Simulation summary

SnSSe, sheet, +0.8% biaxial strain in its plane / DFT-PBE (remark: doubtful) / EA: 5.7 eV
Cu2S (space group P43212) / r²SCAN+D4 / calculated electronic band gap: 0.9 eV; vs measured: Cu2S (P21/c): band gap 1.2 eV (indirect)
Cu3Au-type AuAg3 / EAM (force field) (remark: without LO-TO splitting) / top zone-centre optical mode: 172 cm⁻¹
Zn2Mn2N (space group No. 65) / PET-OMat-S (machine-learned potential) (remark: doubtful: it relaxed to a cell whose proportions differ from the given one's by over 8%) / ΘD (elastic): 343.2 K
In4SbN3 (space group P-43m) / SevenNet-l3i5 (machine-learned potential) / B0: 90 GPa
MoSeTe, sheet, -1.5% uniaxial strain along a shortest lattice vector / LAK / calculated electronic band gap: 1.5 eV
BaSrMn2O6 (space group P-6m2) / DFT (LDA) (remark: not the ground state; doubtful: it includes the strain energy of another functional's geometry) / formation enthalpy: -2.7 eV/atom
cubic SrTiO3 (space group Pm-3m), -1% biaxial strain in the (001) plane / DFT (r2SCAN) / average electron effective mass: 0.61 m_0; vs measured: SrTiO3 (Pm-3m): electron mass 1.8 mₑ (roughly, a density-of-states mass, at light doping, below 9 K, from the electronic specific heat, on Nb-doped single crystals)
Pb3STe2 (space group P-3m1) / DFT-PBE / atomic volume: 32 Å³ per atom
ordered InSe0.625S0.375 (space group No. 156) / PBE+D3(BJ) (remark: without LO-TO splitting) / top zone-centre optical mode: 268 cm⁻¹
GeSi3O8 (space group C2), -1.5% uniaxial strain along [010] / optB88-vdW / average electron effective mass: 0.57 m_0
Ga3B3N4As2 (space group No. 156), in the Ga3B3N4P2 lattice / optB88-vdW / near-Fermi-level density of states (DOS, window half-width ≈ 0.4 eV): 0.310 states/eV per atom
ordered Mg0.25Zn0.75Se (space group No. 8) / HSE06@PBE / calculated Eg^dir: 2.339 eV
Al2NP (space group R3m), -3% uniaxial strain along [1-100] / DFT-PBEsol / E(ε) − E(0): 5.654 meV atom⁻¹ / uniaxial stress σ (positive in tension): -4.137 GPa
ordered W0.5Mo0.5Se1.5Te0.5, nanosheet, ε = +1.5% along the shortest lattice translation, zero transverse strain / DFT-PBEsol / E(ε) − E(0): 2.315 meV atom⁻¹ / uniaxial membrane stress (negative in compression): 1.646 N/m
ordered Sc0.5Al0.5N (space group No. 156), in the ScGaN2 lattice / DFT-PBE / orientationally averaged electronic relative permittivity εr,∞: 5.875
ordered Ga0.4Al0.6P0.4As0.6 (space group No. 8), (001) plane strained biaxially by +3.6% / GFN1-xTB (tight binding) / atomic volume: 23 Å³ per atom
CdHgZnS3 (space group P3m1) / PET-MAD-S 1.6 (machine-learned potential) / softest optical mode frequency at q = 0 (negative if unstable): 25.81 cm⁻¹
Nb7Ni6 (space group R-3m) / DFT-PBEsol / lattice parameter a: 4.870 Å / c: 26.63 Å / density: 9.131 g/cc / nearest-neighbor distance averaged over all atoms: 2.539 Å
WMoSe2Te2 (space group P-6m2), +1% biaxial strain in the (0001) plane / DFT-PBEsol / calculated Eg^dir: 0.691 eV
L12 TaIr3 (space group Pm-3m) / r²SCAN+rVV10 / C44: 284.0 GPa / Poisson's ratio from the Hill-averaged bulk and shear moduli: 0.232 / polycrystalline longitudinal elastic wave velocity vl: 5.614 km s⁻¹ / polycrystalline transverse sound velocity: 3.318 km s⁻¹ / ΘD (elastic): 446.8 K
ordered Cd0.25Zn0.75O (space group No. 8) / DFT-PBEsol (remark: doubtful: the gap is so narrow that the bands may be inverted) / harmonic average of the effective mass of holes over crystal directions: 0.193 m_0
MnCoSn2 (space group No. 225), (111) plane strained biaxially by -2.4% / DFT-PBEsol (remark: not the ground state) / magnetic moment: 0.1 μB per atom
LiPb2LaTi4O12 (space group No. 139) / AM05 (remark: doubtful: it includes the strain energy of another functional's geometry) / formation enthalpy: -2.7 eV/atom